Calculated properties

With r2SCAN+rVV10, we obtain for Hf₂MoSe₃Te₃ in P3m1 a calculated density of 7.571 g/cm3, a nearest-neighbor distance averaged over all atoms of 2.712 Å, a unit-cell edge length a of 3.720 Å, a lattice parameter c of 19.63 Å and an average Mo-site bond length (6 nearest neighbors) of 2.763 Å.

Calculations on VCoFe6Pt2Ni6 in Cm with PET-OMat-S (machine-learned potential) yield a K_0 of 180 GPa.

Calculations on AgMg₄Pt₂ in R3̄m with PET-OMat-S (machine-learned potential) (remark: without LO-TO splitting) yield a top zone-centre optical mode of 289 cm⁻¹.

Calculations on tetragonal SRO327 with CHGNet 0.3.0 (machine-learned potential) yield an atomic volume of 13.6 Å³/atom. Measurements on it find a volume of 12.96 Å³/atom (diffraction).

With MACE-MPA-0 (machine-learned potential), we obtain for CdCs₂F₄ in I4/mmm a c44 of 7.76 GPa, a Poisson's ratio from the Hill-averaged bulk and shear moduli of 0.316, a longitudinal wave velocity of the polycrystalline aggregate of 3.100 km/s, a v_t (polycrystal) of 1.608 km/s and a Debye temperature (elastic) of 190.2 K.

Calculations on rock salt cadmium monoxide (-0.8% biaxial strain in the (001) plane) with optB86b-vdW yield a DOS within ~0.2 eV of E_F of 0.209 states/eV per atom, a mean Fermi velocity ⟨v_F⟩ of 2.187 10⁵ m/s, a strain energy per atom of 1.312 meV per atom and a mean biaxial stress (tension positive) of -1.735 GPa.

Calculations on Ti2TaAl3 in Cmmm (-3.6% uniaxial strain along [100]) with DFT-PBEsol yield an atomic volume of 15.8 Å³/atom.

With PET-OMat-S (machine-learned potential), we obtain for Au₂Ga₅InSr₂ in C2 (on the lattice of Sr2Zn2InGa5) a K_0 of 59 GPa.

With OFR2, we obtain for GaMoPt in Cmmm (on the lattice of MoPtAl) a DOS within ~0.2 eV of E_F of 0.519 states/eV per atom.

Calculations on tantalum heminitride in P3̄1m (-1.5% biaxial strain in the (0001) plane) with PET-OMat-S (machine-learned potential) yield an atomic volume of 13.3 Å³/atom.

With DFT-r2SCAN, we obtain for CdCr₂O₆Ti in R3 a Debye temperature (elastic) of 594.5 K.

With DFT-PBEsol, we obtain for Al₄Co₈Nb₃W in Pm3̄m a magnetic moment of 0.51 μB/atom.

With DFT-PBEsol, we obtain for GaIn₃O in Pm3̄m (on the lattice of Y3GaO) a nearest-neighbor distance averaged over all atoms of 2.513 Å and an average In-site bond length (2 nearest neighbors) of 2.321 Å.

Calculations on HfSc5Ru8In2 in P2/m with DFT-HSE06 yield a formation enthalpy of -0.64 eV per atom.

Calculations on Co5Pd4Ni in P3m1 with EAM (force field) (remark: without LO-TO splitting) yield a top zone-centre optical mode of 291 cm⁻¹.

Calculations on C₂₈H₂₄N₂O₄S₄ in P1̄ (at 0.5 GPa) with PBEsol+D3(BJ) yield a calculated VBM–CBM gap of 1.06 eV.